Simulation summary

[PBEsol] NbGaC₂ (P6₃mc, #186): Hill-averaged shear modulus GH = 58.28 GPa, isotropic Young's modulus in the Voigt–Reuss–Hill (VRH) scheme = 155.7 GPa, elastic stiffness c11 = 270.3 GPa, elastic stiffness c12 = 124.5 GPa, elastic stiffness c13 = 91.13 GPa
[PET-MAD-S 1.6 (machine-learned potential)] wurtzite-derived MgGeN₂, under biaxial strain of +1% in the (100) plane: mean atomic volume = 11.9 A^3/atom
[BLYP] TiSnS2Se2, sheet: DOS near EF (about ±0.2 eV) = 0.173 states/eV per atom
[PBE] AlTaO4 (P-4m2): heat of formation = -2.75 eV atom⁻¹
[LDA] V (Im-3m): mean atomic volume = 12.5 A^3/atom [observed: volume = 13.83 Å³/atom (298 K, diffraction)]
[PBEsol] HFeO₂ (Cm, #8): volumetric mass density = 4.091 g cm⁻³, ⟨dNN⟩ = 1.383 Å, unit cell dimension a = 5.304 Å, lattice parameter b = 2.969 Å, lattice constant c = 4.872 Å, conventional unit-cell parameter β = 109.9 ° [observed: HFeO2 (goethite, Pnma): density = 4.37 g/cm³ (from specific gravity)]
[PET-OMat-S (machine-learned potential)] Zn₃As₂ (P4₂/nmc, #137): mean atomic volume = 21.1 A^3/atom [observed: volume = 20.33 Å³/atom (diffraction)]
[LDA] Cd3S2Se (Cm), -1.5% biaxial strain in the (100) plane: mh* (harmonic average over directions) = 0.219 m₀, elastic strain energy = 2.543 meV/atom, average in-plane stress (σxx + σyy)/2 (tensile > 0) = -1.071 GPa